{"compound": "Mg2InPSe2", "space_group": "P3m1", "method": "r2SCAN+rVV10", "volume [Å³/atom]": 26.0}
{"compound": "PdF2-type magnesium fluoride", "method": "DFT-r2SCAN", "lattice thermal conductivity in its best direction at 300 K by the Boltzmann equation in r2SCAN [W/(m K)]": 9.76}
{"compound": "AgCu2Sc3Se6", "space_group": "C2/m", "method": "strained cells' levels (r2SCAN, without spin-orbit coupling)", "electrons' deformation potential [eV]": 1.1}
{"compound": "BaPt2S3", "space_group": "P41212", "method": "DFT-r2SCAN", "bulk modulus [GPa]": 71}
{"compound": "NaSiB3", "space_group": "Pnma", "system": "carriers: electrons", "method": "a model fitted to full electron-phonon transport (PBEsol, on bands fitted to HSE06's)", "peak power factor with electrons [μW/(cm K²)]": 15}
{"compound": "Bi2PTe3Br3", "space_group": "P31m", "method": "HSE06 with spin-orbit coupling", "share of Rashba's pattern in the valence edge's spins in HSE06 [%]": 100}
{"compound": "(101) In3SnO6 surface", "space_group": "Ibca", "method": "DFT-r2SCAN", "surface energy [J/m2]": 0.66}
{"compound": "ordered SnSe0.75S0.25", "space_group": "Pm", "lab value": "SnSe0.75S0.25 (alloy, Pnma): band gap = 0.99 eV (77 K)", "method": "DFT-HSE06", "theoretical least direct gap [eV]": 1.35}
{"compound": "AuS (gold monosulfide)", "space_group": "Imma", "method": "DFT-r2SCAN", "net moment [μB/atom]": 0.00}
{"compound": "rhombohedral BiAlO3", "space_group": "R3c", "method": "DFT-r2SCAN", "volume [Å³/atom]": 11.1}
{"compound": "Ca3Ga4Al7", "space_group": "C2/m", "method": "Meep, on r2SCAN", "wire-grid extinction ratio at 193 nm [dB]": 7.0, "wire-grid transmittance at 193 nm [%]": 27}
{"compound": "Zn3In20SnO32", "space_group": "P-43m", "method": "r2SCAN+rVV10, for the best-conducting or the mean polarisation", "energy of the lowest plasmon for the best-conducting or the mean polarisation [eV]": 1.42}
{"compound": "BaLaTi2O5N", "space_group": "Pmc21", "system": "(010) surface", "method": "DFT-r2SCAN", "surface energy [J/m2]": 1.21}
{"compound": "Mg4Nb2O9", "space_group": "P-3c1", "lab value": "volume = 10.79 Å³/atom (diffraction)", "method": "DFT-r2SCAN", "volume [Å³/atom]": 10.8}
{"compound": "(110) Sc6Al2N surface", "space_group": "Fm-3m", "method": "DFT-r2SCAN", "surface energy [J/m2]": 1.57}
{"compound": "Be2NiO3", "space_group": "P4_2/mmc", "system": "temperature: 300", "method": "DFT-HSE06", "lattice thermal conductivity in its best direction at 300 K by the Boltzmann equation in HSE06 [W/(m K)]": 167.51, "mean lattice thermal conductivity with one isotope of each element at 300 K by the Boltzmann equation in HSE06 [W/(m K)]": 142.15, "share of the heat-carrying phonons' scattering that is by four-phonon collisions at 300 K by the Boltzmann equation in HSE06 [%]": 2.5, "free path beyond which half of the heat is carried at 300 K by the Boltzmann equation in HSE06 [nm]": 85.1, "lattice thermal conductivity along a at 300 K by the Boltzmann equation in HSE06 [W/(m K)]": 167.51, "lattice thermal conductivity along b at 300 K by the Boltzmann equation in HSE06 [W/(m K)]": 167.51}
{"compound": "(110) Be4SiP4 surface", "space_group": "P-43m", "method": "DFT-r2SCAN", "surface energy [J/m2]": 0.73}
{"compound": "CaSn3S4", "space_group": "R3", "method": "r2SCANh", "energy of formation [eV/atom]": -0.92}
{"compound": "tetragonal scheelite bismuth vanadate", "space_group": "I4_1/a", "method": "DFT-r2SCAN", "theoretical band gap [eV]": 2.42}
{"compound": "MgAl2SiF12", "space_group": "R-3", "method": "DFT-r2SCAN", "energy of formation [eV/atom]": -3.65}
{"compound": "Rb4NbInP4", "space_group": "I222", "system": "temperature: 900, bands: hse06, carriers: holes, doping: 19", "method": "strained cells' stresses (r2SCAN)", "longitudinal modulus, as AMSET was given it [GPa]": 37}
{"compound": "Ba3CeTe7", "space_group": "Imm2", "system": "temperature: 600, bands: hse06, carriers: holes, doping: 19", "method": "perturbation theory (r2SCAN)", "electronic permittivity, as AMSET was given it": 10.4}
{"compound": "(10-13) Hf4CN3 surface", "space_group": "P6_3mc", "method": "DFT-r2SCAN", "surface energy [J/m2]": 2.24}
{"compound": "PbMoO4 (lead molybdate)", "space_group": "I4_1/amd", "lab value": "PbMoO4 (I41/a): volume = 14.88 Å³/atom (diffraction)", "method": "DFT-r2SCAN", "volume [Å³/atom]": 17.1}